DFT results

Compound & Space group & System & Theory & Remark & Result & measured \\
\hline
Ti3MoSi8 & P2/m & - & optB86b-vdW & doubtful: it includes the strain energy of another functional's geometry & energy of formation -0.40 eV/atom & - \\
ScH$_{2}$F & P4/mmm, no. 123 & at the lattice parameters of InH$_{2}$F & PW91 & - & shear modulus (Hill average) 22.60 GPa; Young's modulus (Hill average) 58.23 GPa; elastic constant C11 130.9 GPa; elastic constant C12 5.74 GPa; elastic constant C13 0.66 GPa & - \\
ZrPdS$_{4}$ & P2/m, no. 10 & - & rVV10 & - & shortest distance from Pd to its first shell of neighbours 2.464 Å; longest distance from Pd to its first shell of neighbours 2.492 Å & - \\
Pb$_{3}$SeTe$_{2}$ & P-3m1, no. 164 & - & PET-OMAD-S (machine-learned potential) & - & lowest optical phonon at the zone centre (negative if imaginary) 42.52 cm⁻¹ & - \\
beta-quartz silicon dioxide & - & +1% uniaxial deformation along [0001] & PBEsol & - & volume 14.0 Å³/atom & unstrained SiO2 (P6222): volume = 13.23 Å³/atom (diffraction) \\
ordered Zn$_{0.5}$Cd$_{0.5}$Se$_{0.25}$Te$_{0.75}$ & C2, no. 5 & - & PBEsol & - & transverse speed of sound in a polycrystal 1.812 km/s; elastic Debye temperature 196.1 K & - \\
cubic perovskite BZO & - & under 5 GPa pressure & r2SCAN & - & Poisson's ratio (Hill average) 0.256; longitudinal speed of sound in a polycrystal 7.192 km/s; transverse speed of sound in a polycrystal 4.120 km/s; elastic Debye temperature 559.5 K & BaZrO3 (Pm-3m) at ambient pressure: Poisson's ratio = 0.237 (polycrystal, 96% dense, 298 K), Debye temperature = 544 K (from elastic constants, ultrasonic pulse echo) \\
InGaN2 & P3m1 & +0.5% uniaxial strain along [0001] & revPBE & - & hole mass (harmonic mean over directions) 0.170 m_e & - \\
TiNbGe$_{2}$ & Cmmm, no. 65 & applied [010]–[001] shear of +2.4% & PBEsol & - & density of states within about 0.2 eV of the Fermi level 0.536 states/eV per atom; energy relative to the unstrained cell 0.948 meV/atom; shear stress 0.823 GPa & - \\
ordered Ba$_{0.5}$Ca$_{0.5}$TiO$_{3}$ & Amm2, no. 38 & - & PBEsol & - & energy of formation -3.21 eV/atom & - \\
PtAu & P-6m2 & +2.25% biaxial strain in the (0001) plane & EAM (force field) & doubtful: it relaxed to a cell whose proportions differ from the given one's by over 8% & energy relative to the unstrained cell 12.48 meV/atom; mean in-plane stress, positive in tension 4.815 GPa & - \\
TiTaGe$_{2}$ & Pmm2, no. 25 & - & MS2 & doubtful: it includes the strain energy of another functional's geometry & energy of formation -0.38 eV/atom & - \\
MoReSe$_{4}$ & P-6m2, no. 187 & - & vdW-DF-cx & - & density of states within about 0.2 eV of the Fermi level 0.630 states/eV per atom; largest spin moment on one atom 0.001 μB & - \\
ordered Cd$_{0.2}$Zn$_{0.8}$Se & I-4m2, no. 119 & - & PET-OMat-S (machine-learned potential) & - & volume 24.8 Å³/atom & - \\
dhcp Pd & P63/mmc & +3% biaxial strain in the (0001) plane, other dimensions held & r2SCAN & - & density of states within about 0.2 eV of the Fermi level 2.314 states/eV per atom; mean Fermi velocity 2.072 10⁵ m/s & - \\
ordered SrHf$_{0.5}$Ti$_{0.5}$O$_{3}$ & Amm2, no. 38 & (001) plane strained biaxially by -1.6% & PBEsol & - & longest distance from O to its first shell of neighbours 2.043 Å; strain normal to the (001) plane 1.301 % & - \\
ordered HgSe$_{0.5}$Te$_{0.5}$ & R3m, no. 160 & - & LDA & - & volume 30.6 Å³/atom & - \\
RuPd$_{2}$Ni$_{3}$Si$_{3}$ & Amm2, no. 38 & - & revPBE & - & lowest optical phonon at the zone centre (negative if imaginary) 95.55 cm⁻¹ & - \\
Ta$_{2}$VNb$_{3}$C$_{6}$ & C2/m, no. 12 & (100) plane strained biaxially by +0.75% & PBEsol & - & density of states within about 0.4 eV of the Fermi level 0.394 states/eV per atom; energy relative to the unstrained cell 2.864 meV/atom; mean in-plane stress, positive in tension 5.847 GPa & - \\
hexagonal Gd2O3 & P-3m1 & - & PBEsol & - & bulk modulus 145 GPa & Gd2O3 (cubic C-type, Ia-3): bulk modulus = 134 GPa (pressure derivative fixed at 4) \\
PbSiGe$_{2}$ & P3m1, no. 156 & - & PET-OMAD-S (machine-learned potential) & - & volume 26.0 Å³/atom & - \\
PbGeO2 & P4/nmm & - & rVV10 & - & elastic constant C13 17.32 GPa; elastic constant C33 34.85 GPa; elastic constant C44 18.02 GPa; Poisson's ratio (Hill average) 0.338 & - \\
calcium fluoride hydride & F-43m, no. 216 & - & GW (G0W0@PBE) & - & computed smallest direct gap 8.585 eV & - \\
disodium disulfide & Pm-3m, no. 221 & - & PET-MAD-S 1.6 (machine-learned potential) & - & energy relative to the P63/mmc structure 428.8 meV/atom & - \\
LiMg$_{6}$InO$_{8}$ & P4/mmm, no. 123 & - & PBE & - & mean electron mass 0.38 m_e & - \\
Ge$_{3}$Hf$_{3}$N$_{8}$ & Pm, no. 6 & - & PBEsol & - & volume 14.1 Å³/atom & - \\
Li$_{2}$GeMoO$_{6}$ & R-3, no. 148 & under 6 GPa pressure & PBEsol & doubtful & mean electron mass 1.48 m_e & - \\
TaMo4CN4 & P-6m2 & - & PET-OMAD-S (machine-learned potential) & - & energy of formation -0.65 eV/atom & - \\
L10 AuCu & P4/mmm & - & PBE & - & density 14.42 g/cm³; mean distance to the nearest neighbour 2.718 Å; shortest distance from Cu to its first shell of neighbours 2.718 Å & AuCu (tetra-auricupride, P4/mmm): density = 15.03 g/cm³ \\
PbMgFeH$_{6}$ & F-43m, no. 216 & under 4 GPa pressure & PBE & - & hole mass (harmonic mean over directions) 2.720 m_e & - \\
NbH & I4/mmm & - & LDA & - & density of states within about 0.2 eV of the Fermi level 0.539 states/eV per atom; mean Fermi velocity 4.751 10⁵ m/s & - \\
Al2SeS & - & sheet, on the lattice of Ga2SeS & HSE06@PBE & - & computed band gap 2.84 eV & - \\